Computed values

* RbMnPaN₃ (space group P2₁/m): HSE06 hybrid DFT calculated smallest direct gap 2.49 eV, calculated E_gap with SO coupling 2.49 eV
* GeOF₂ (space group P2₁): r²SCAN+rVV10 calculated smallest direct gap 5.10 eV
* Rb₂SnH₄ (space group P2₁/m): HSE06 hybrid DFT calculated smallest direct gap 2.79 eV, calculated E_gap with SO coupling 2.78 eV, calculated lowest direct energy gap with spin–orbit effects 2.78 eV
* Ba₂AmTaO₆ (space group R3̄): HSE06 hybrid DFT calculated smallest direct gap 3.25 eV
* RbTlB₂Cl₈ (space group P3̄): HSE06 hybrid DFT calculated smallest direct gap 6.43 eV, calculated E_gap with SO coupling 5.73 eV, calculated lowest direct energy gap with spin–orbit effects 5.81 eV
* Cd3(SeO3)2(SeO4) (space group P21): HSE06 hybrid DFT calculated smallest direct gap 5.00 eV, calculated E_gap with SO coupling 4.97 eV; vs measured: band gap = 4.39 eV (298 K, UV-vis diffuse reflectance)
* FrPd₂F₅ (space group Imma): HSE06 hybrid DFT calculated smallest direct gap 2.73 eV
* Rb₂Li₂ThTe₄ (space group C2/m): HSE06 hybrid DFT calculated smallest direct gap 2.06 eV, calculated E_gap with SO coupling 1.84 eV, calculated lowest direct energy gap with spin–orbit effects 1.84 eV